1. bismuthinite (Bi<sub>2</sub>S<sub>3</sub>), on the r2SCAN+rVV10 structure: LC-ωPBE calculated band gap 6.14 eV [expt.: band gap 1.3 eV (298 K)]
2. AlN: MS2 (remark: without LO-TO splitting) top optical phonon 733 cm⁻¹ [expt.: AlN (F-43m): highest zone-centre phonon 646 cm⁻¹ (film, infrared spectroscopic ellipsometry)]
3. FeOCl [Pmmn, No. 59]: r2SCAN+D3, Reuss's bound, as under hydrostatic pressure bulk modulus 27 GPa [expt.: bulk modulus 45 GPa (FeOCl type, 6 K, XRD equation of state)]
4. pseudo-hollandite TlCr<sub>5</sub>Se<sub>8</sub>: r2SCANh net moment 1.07 μB per atom